CoP3 [Im-3]; PBE; atomic volume 14 Å³ per atom [measured: volume 14.33 Å³/atom (diffraction)]
YZnSn [P63/mmc]; r2SCAN; ΔEf -0.7 eV/atom